monoclinic Sr₃CaHgSi [#11] / r2SCAN meta-GGA / bulk modulus 29 GPa
cubic NaTl₂ScF₆ [#225] / r2SCAN meta-GGA / bulk modulus 49 GPa
CoNiGe4 [P4/mmm] / r2SCAN meta-GGA / bulk modulus 131 GPa
rhombohedral Zr₂B₂N [#166] / r2SCAN meta-GGA / bulk modulus 250 GPa
orthorhombic CsGd₂CuS₄ [#63] / r2SCAN+rVV10 / bulk modulus 59 GPa
orthorhombic bismuth nickel oxide [#19] / r2SCAN+U / bulk modulus 128 GPa
Tb5Fe12As7 [P4/mmm] / r2SCAN meta-GGA / bulk modulus 96 GPa
orthorhombic gallium(II) selenide [#58] / r2SCAN+rVV10 / bulk modulus 26 GPa; vs experimental value: GaSe (P-6m2): bulk modulus = 34 GPa (give or take 2, by compression)
tetragonal TlAlTe₂ [#140] / r2SCAN meta-GGA / bulk modulus 25 GPa
monoclinic CsSi₈H [#11] / r2SCAN meta-GGA / bulk modulus 63 GPa
monoclinic ZnGaAlSiN₄ [#7] / r2SCAN+rVV10 / bulk modulus 212 GPa
tetragonal Ni₃IrZn₄ [#123] / r2SCAN meta-GGA / bulk modulus 183 GPa
monoclinic lithium nickelate [#11] / r2SCAN+U / bulk modulus 136 GPa
triclinic Ga₂Al₃SI₉ [#1] / r2SCAN meta-GGA / bulk modulus 6 GPa
orthorhombic AgGeSbO₅ [#33] / r2SCAN meta-GGA / bulk modulus 69 GPa
orthorhombic CaGaB₂O₅(OH) [#33] / r2SCAN meta-GGA / bulk modulus 90 GPa